## Sr-åkermanite (Sr2MgSi2O7) [P-421m], Au substituting for Mg, 1 in 4
HISS results
calculated largest spacing between adjacent energy levels near the Fermi level: 2.802 eV
calculated ε(lowest unoccupied) − ε(highest occupied): 2.740 eV
M_tot per cell: 1 Bohr magnetons
max. atomic spin moment ms: 0.459 Bohr magnetons
measured: undoped Sr2MgSi2O7 (P-421m): optical gap = 7.29 eV (powder, 10 K, host exciton peak in synchrotron VUV excitation spectrum)